DFT results

YAg₆In₆ intermetallic [Immm, No. 71] by r2SCAN -> color coordinate L* 86, color coordinate a* -1, CIELAB yellow-blue coordinate b* 0.00, C* 1
Sc₅IrCu₄ intermetallic [P4/mmm, No. 123] by r2SCAN -> free-carrier plasma energy without interband screening 4.72 eV, minimum Drude plasma frequency over polarization directions 4.30 eV, position of the lowest plasmon resonance 13.03 eV, −ε′/ε″ (633 nm) 0.37, fraction of incident sunlight absorbed by an opaque specimen 42 %, luminous transmittance of a 10 nm thick film 49 %
CaNiAu intermetallic [Imma, No. 74] by r2SCAN -> color coordinate L* 81, color coordinate a* 1, CIELAB yellow-blue coordinate b* 1, C* 2
Rb2CuTe2 [C2/m] by r2SCAN+rVV10 -> volume-normalized absorption cross section of a small nanosphere in water (400–700 nm) 1.7 μm²/μm³, volume-normalized absorption cross section of a small nanosphere in water (700–1350 nm) 23 μm²/μm³
Pd3Pt2Zn3 [Immm] by r2SCAN -> density of states at the Fermi energy including spin-orbit interaction 0.36 per eV per atom
C₁₀H₈N₂O₈Se₂V₂ [P-1, No. 2] by r2SCAN+rVV10 -> conduction-band effective mass 13.00 m_0
gallium titanium sulfide GaTi₅S₈ [Cm, No. 8] by r2SCAN -> avg. Bader vol. (Ga) 24.7 Å3, avg. Bader vol. (Ti) 9.3 Å3, avg. Bader vol. (S) 24.0 Å3
Co3Ni [P-6m2] by r2SCAN -> μ_0M_s 1.67 T, spin polarization at E_F -65 %
Sc8Ge3SiTe4 [R-3m] by r2SCAN -> average net Bader charge per Sc atom 1.60 e, average net Bader charge per Ge atom -1.90 e, average net Bader charge per Si atom -1.93 e, average net Bader charge per Te atom -1.30 e
cerium copper germanide CeCuGe [P6₃/mmc, No. 194] by r2SCAN -> volume-normalized absorption cross section of a small nanosphere in water (400–700 nm) 16 μm²/μm³, volume-normalized absorption cross section of a small nanosphere in water (700–1350 nm) 4.5 μm²/μm³
C₃H₂AgN₃O₃ [P2₁/c, No. 14] by r2SCAN+rVV10 -> volume 10.4 Å3/atom [lab value: volume 10.84 Å³/atom (123 K, diffraction)]
Ba2Ni2Ir [R-3m] by r2SCAN+rVV10 -> volume-normalized absorption cross section of a small nanosphere in water (400–700 nm) 19 μm²/μm³, volume-normalized absorption cross section of a small nanosphere in water (700–1350 nm) 7.0 μm²/μm³